Computed values

ThBi₂ (space group Pnma, orthorhombic), compare: structure; BEEF-vdW; formation energy calculated with the BEEF-vdW functional -0.483 eV/atom; BEEF-vdW ensemble standard deviation of the formation energy 0.143 eV/atom; uncertainty in the energy above the trial's reported lower-energy polymorph 7 meV/atom; ensemble probability of a negative energy relative to the trial's reported lower-energy structure 44 %
ThSc₃Zr₆Pt₇Au₃Pb₇Sn₃ (space group R3m, rhombohedral); r2SCAN+rVV10; modulus of rigidity 55 GPa; Young's modulus 144 GPa
NaBeAs (space group P4/nmm, tetragonal); DD-r2SCANH with spin-orbit coupling; theoretical band gap 2.27 eV
Na₂HfGeO₅ (space group Cmc2₁, orthorhombic); r2SCAN+rVV10; magnetic moment 0.00 μ_B/atom
CuMgTi₂O₆ (space group P1̄, triclinic); r2SCAN+U; density ρ 4.49 g/cm^3; energy above the convex hull of competing phases 36 meV/atom
(100)-oriented Sr₄Mg₂WTeO₁₂ surface (space group P1̄, triclinic); r2SCAN+rVV10; surface energy σ 1.56 J/m²
AlAs (space group Pbam); r2SCAN meta-GGA; cell volume per atom 23.3 A^3/atom [lab value: AlAs (F-43m): volume = 22.67 Å³/atom (diffraction)]
KZr₂N₃ (space group I4/mmm, tetragonal), neutral vacancy on the N sublattice (V_N), N-rich; DFT (PBEsol); energy of formation 3.19 eV
calcium scandate (CaSc₂O₄) (space group Fd3̄m, cubic); r2SCAN meta-GGA; density ρ 3.46 g/cm^3; energy above the convex hull of competing phases 25 meV/atom; atomization energy per atom 6.74 eV/atom [lab value: CaSc2O4 (Pnma): density = 3.89 g/cm³]
Ac₃SbAsN (space group P2₁/c, monoclinic); r2SCAN+rVV10; enthalpy of formation -1.51 eV/atom
Fe3Co4Al (space group Im-3m); r2SCAN meta-GGA; vF (rms) 7.95 10⁵ m/s; a-axis plasma frequency 5.30 eV; plasma energy along the b direction 5.30 eV; plasma frequency ωp along c 5.30 eV
Rb₂BeSe₂ (space group Ibam, orthorhombic); HSE06 hybrid DFT; theoretical minimum direct band gap 3.73 eV; theoretical band gap with SOC 3.47 eV